First-principles data

Crystal; Symmetry; Case; Method; Volume [Å³/atom]; experiment
Ga3Pt4ErSr2; P-4m2; -; SevenNet-l3i5 (machine-learned potential); 22; -
Zn4Ba2Si3GeO14; Pm; -; DFT (PBEsol); 14; -
Al3TiTa4; Fmmm; -; SevenNet-l3i5 (machine-learned potential); 17; -
NiGd2CaO5; Immm; -; PET-OMat-S (machine-learned potential); 14; -
AlAuSr2; Amm2; -; MACE-MPA-0 (machine-learned potential); 32; -
dry ice (carbon dioxide); -; at 8 GPa; r2SCAN+D4; 10; CO2 (Pa-3) at ambient pressure: volume 14.82 Å³/atom (150 K, diffraction)
barium manganese arsenide (BaMn2As2); I4/mmm; (100) in-plane biaxial strain of -1%; MACE-MPA-0 (machine-learned potential); 20; -
Zn3Ru2Y; P6/mmm; -; vdW-DF-cx; 16; -
Al5RhPt2; P3m1; -; r2SCAN meta-GGA; 15; -
MnRh; Pm-3m; -; DFT-LDA; 13; volume 14.20 Å³/atom (diffraction)
IrZr6Se2; P-62m; -; DFT (PBEsol); 19; -
magnesium dicarbide (MgC2); I4/mmm; -; WC; 12; -
CoHf2; I4/mcm; -; PET-OMat-S (machine-learned potential); 18; -
hexagonal Li3Sb; P63/mmc; +3.6% biaxial strain in the (0001) plane; DFT-LDA; 20; unstrained Li3Sb (P63/mmc): volume 19.88 Å³/atom (diffraction)
Rh4Sb4SeS3; R3; -; SevenNet-l3i5 (machine-learned potential); 19; -
InSbSe2; R3m; -; rVV10; 29; -